Calculated properties

| Crystal | Space group | Case | Theory | Remark | Result | measured |
|---|---|---|---|---|---|---|
| LaRhPdGa2 | P4/nmm | - | DFT (PBEsol) | - | density of states within about 0.2 eV of the Fermi energy 0.539 states/eV per atom; shear modulus (VRH average) 31.79 GPa; VRH-averaged elastic modulus E 87.59 GPa; C11 161.0 GPa; C12 101.9 GPa; C13 97.23 GPa | - |
| Nb5Te4 | I4/m | nickel on the niobium site (Ni_Nb) (7-fold site), 1 of 15 replaced | HSE06 hybrid DFT | - | substitution energy 0.3 eV | - |
| In4GaAs4Sb | Imm2 | - | AM05 | doubtful: it includes the strain energy of another functional's geometry | enthalpy of formation -0.2 eV/atom | - |
| Ba2CaB2S6 | C2/m | (100) surface plane, 14.9 Å thick film | PBEsol+D3 | doubtful: it includes the strain energy of another functional's geometry | surface energy σ 0.7 J/m2 | - |
| NbZn2Al | P4/mmm | - | r2SCAN meta-GGA | - | density of states within about 0.4 eV of the Fermi energy 0.226 states/eV per atom | - |
| FeZn2 | Cmcm | (001) surface plane, 4.2 Å thick film | DFT (PBEsol) | - | spin polarization ratio near the Fermi energy -52.54 %; maximum atom-resolved spin moment 2.342 Bohr magnetons | - |
| Ir3Rh | C2/m | - | OFR2 | - | density of states within about 0.4 eV of the Fermi energy 1.054 states/eV per atom | - |
| Pd3AgZn | C2/m | (001) surface plane, 14.1 Å thick film | DFT (PBEsol) | - | surface energy σ 1.6 J/m2 | - |
| RhCoRu2Ni2 | Cm | - | SevenNet-0 (machine-learned potential) | - | transverse elastic wave velocity in the polycrystal 2.220 km s⁻¹; θ_D from elastic constants 322.1 K | - |
| Ti2CrCo | Fm-3m | - | DFT (PBEsol) | - | density of states within about 0.2 eV of the Fermi energy 0.982 states/eV per atom; average Fermi velocity 2.732 10⁵ m/s; spin polarization ratio near the Fermi energy -47.25 %; shear modulus (VRH average) 70.13 GPa; VRH-averaged elastic modulus E 186.7 GPa; C11 324.8 GPa | - |
| VCo3 | Pm-3m | - | WC+SOC | - | density of states within about 0.4 eV of the Fermi energy 1.003 states/eV per atom | - |
| Si7C3 | I-4m2 | neutral silicon vacancy (V_Si) (site 2 of 4), 50-atom host supercell, C-rich regime | r2SCAN meta-GGA | - | defect formation enthalpy ΔH_f -3.0 eV | - |
| CaCu2Zn2 | I4/mmm | (100) surface, 8.2 Å film | DFT (PBEsol) | - | electron work function 3.8 eV | - |
| In5P3Sb2 | Imm2 | - | PET-OMat-S (machine-learned potential) | - | atomic volume 30 Å^3/atom | - |
| tantalum tetratelluride (TaTe4) | C2/c | zinc on the tantalum site (Zn_Ta), 1 of 6 replaced | DFT (PBEsol) | - | calculated HOMO-LUMO energy gap ΔE_HL 0.000 eV | - |
| RuNi2Al3 | P4/mmm | (101) surface plane, 8.4 Å thick film | r2SCAN meta-GGA | - | average nearest-neighbor distance ⟨d_NN⟩ 2.436 Å; z_max − z_min of the slab's atomic positions 7.140 Å; shortest interatomic distance d_min 2.370 Å | - |
| Pt2Sn5 | R-3m | (10-11) surface, 7.8 Å film | r2SCAN meta-GGA | doubtful | density of states within about 0.2 eV of the Fermi energy 0.401 states/eV per atom | - |
| MgCoZn12 | C2/m | (110) surface plane, 11.7 Å thick film | DFT-LDA | - | electron work function 3.6 eV | - |
| IrNi5 | P-62m | (10-10) surface plane, 7.5 Å thick film | DFT-LDA | - | density of states within about 0.2 eV of the Fermi energy 1.744 states/eV per atom; spin polarization ratio near the Fermi energy -40.90 %; maximum atom-resolved spin moment 0.755 Bohr magnetons | - |
| Y8Ag2Ga | C2/m | - | MACE-MPA-0 (machine-learned potential) | without LO-TO splitting | maximum zone-center phonon frequency (no LO-TO splitting) 154 cm⁻¹ | - |
| Ti3MoNi2 | P4/mmm | (110) surface, 4.4 Å film | r2SCAN+rVV10 | - | electron work function 4.3 eV | - |
| ordered Sn0.2Si0.8C | Cm | nitrogen on the carbon site (N_C) (site 2 of 5), 1 of 15 replaced | GFN1-xTB (tight binding) | - | calculated largest spacing between adjacent energy levels near the Fermi level 1.176 eV; calculated HOMO-LUMO energy gap ΔE_HL 0.000 eV | - |
| FeSeS | P2/m | - | mBEEF | - | calculated band gap E_g 1.3 eV | - |
| Ba2AgGa3 | Fmmm | K substituting for Ba (next to 2 Ag and 10 Ga), 1 in 8 | HSE03 | - | density of states within about 0.4 eV of the Fermi energy 0.601 states/eV per atom | - |
| Ca2IrInN | P4/mmm | aluminum on the indium site (Al_In), 1 of 6 replaced | HSE06 hybrid DFT | - | density of states within about 0.4 eV of the Fermi energy 0.373 states/eV per atom | - |
| tantalum dioxide (TaO2) | I41/a | - | r2SCANh | - | calculated largest spacing between adjacent energy levels near the Fermi level 2.203 eV; calculated HOMO-LUMO energy gap ΔE_HL 1.079 eV | TaO2 (P42/mnm): band gap = 0.3 eV (film, spectroscopic ellipsometry) |
| Mg3NbCo8 | P3m1 | - | PBEsol+DMFT | - | largest lasting magnetic moment of any d shell in the paramagnetic regime 0.542 Bohr magnetons; maximum instantaneous local moment of a d shell 1.794 Bohr magnetons | - |
| Fe4Co3Pd | I4/mmm | (100) surface plane, 7.7 Å thick film | HSE06 hybrid DFT | - | electron work function 4.6 eV | - |
| MnP-type IrSi | Pnma | (010) surface, 9.7 Å film | DFT-LDA | doubtful: it includes the strain energy of another functional's geometry | surface energy σ 2.4 J/m2 | - |
| Ta7W5 | Cmmm | molybdenum on the tungsten site (Mo_W) (next to 7 Ta and 7 W), 1 of 10 replaced | BLYP | - | density of states within about 0.4 eV of the Fermi energy 0.823 states/eV per atom | - |
| Ti3VO8 | Immm | (010) surface, 9.7 Å film | rMS-RPBEl | - | EA 5.8 eV | - |
| La8As4PSe3 | R-3m | yttrium on the lanthanum site (Y_La) (next to 3 As and 3 Se), 1 of 16 replaced | DFT (PBEsol) | - | density of states within about 0.4 eV of the Fermi energy 0.349 states/eV per atom | - |